crystal & space group & case & theory & remark & vacuum work function [eV] & experimental value \\
\hline
hexagonal YRhIn(10-10) surface & #189 & 6.4 Å slab & DFT (PBEsol) & - & 3.3 & - \\
Sc2NiAl & - & (110) thin film, with a thickness of about 9 Å & hybrid DFT (HSE06) & doubtful: this k-mesh is coarse for a metal & 3.7 & - \\
hexagonal Ca2Cu3Ga(10-10) surface & #194 & 4.6 Å slab & r²SCAN+D3(BJ) & - & 2.7 & - \\
IrSi & P21/c & (010) surface, 6.8 Å film & DFT (PBEsol) & - & 4.9 & IrSi (Pnma): work function = 5.08 eV (photoemission in UHV) \\
YbAl2Ge2 & - & (0001) thin film, around 14 angstroms thick, outermost aluminum swapped out for cadmium & hybrid DFT (HSE06) & - & 4.2 & - \\
Ag3Te & I4/mmm & (100) surface, 6.4 Å film & DFT (r2SCAN) & - & 4.6 & - \\
tetragonal ScHfAu4(110) surface & #123 & 7.5 Å slab & DFT (r2SCAN) & - & 4.4 & - \\
cubic MgScZrIr(110) surface & #216 & 9.4 Å slab & DFT (PBEsol) & - & 3.9 & - \\
trigonal Y3AuZn2(10-10) surface & #164 & 13.0 Å slab & DFT (r2SCAN) & - & 3.4 & - \\
LaYRhCu & - & (110) thin film, around 10 angstroms thick, outermost lanthanum swapped out for scandium & DFT (r2SCAN) & - & 3.1 & - \\
trigonal ZrNiAuAl(10-10) surface & #164 & 11.0 Å slab & r²SCAN+SOC & - & 3.8 & - \\
NbPt2 & - & (110) thin film, around 10 angstroms thick, outermost niobium swapped out for tantalum & DFT (PBEsol) & - & 5.0 & - \\
Ni4Zn & R-3m & (10-11) surface, 8.6 Å film & hybrid DFT (HSE06) & doubtful: the cells may be in different spin or electronic states, so their differences needn't come from the stated change & 4.2 & - \\
MgIr2Sn2 & P-3m1 & (11-20) surface, 8.9 Å film & hybrid DFT (HSE06) & - & 4.4 & - \\
tetragonal TiTa4Mo5(110) surface & #123 & 4.5 Å slab & hybrid DFT (HSE06) & - & 4.6 & - \\
tetragonal HfNb2Si2(100) surface & #127 & 3.4 Å slab & DFT-LDA & - & 4.4 & - \\
cubic V2CrMn(110) surface & #225 & 6.1 Å slab & DFT-LDA & - & 5.1 & - \\
tetragonal Ir2PdSi2(100) surface & #127 & 14.0 Å slab & mBEEF & - & 5.2 & - \\
rhombohedral Y2SiSe(11-20) surface & #166 & 10.1 Å slab & DFT (PBEsol) & - & 3.7 & - \\
monoclinic MoSn4S10 & #12 & atomically thin sheet, thickness 1 layer & r²SCAN+rVV10 & doubtful: the cells may differ in a second way, such as a distortion that only some of them made, so their differences needn't come from the stated change & 6.4 & - \\
tetragonal Ti2CrZn(110) surface & #123 & 6.5 Å slab & hybrid DFT (HSE06) & - & 4.3 & - \\
TiTaAl & - & (10-10) film, about 8 Å thick & hybrid DFT (HSE06) & - & 4.0 & - \\
Sn2Te2Se & - & substitutional bromine impurity at the selenium site in a sheet, substituted fraction x = 1/7 & DFT (r2SCAN) & - & 4.9 & - \\
hexagonal ScTi2Zn6(10-10) surface & #191 & 19.1 Å slab & r²SCAN+rVV10 & - & 4.7 & - \\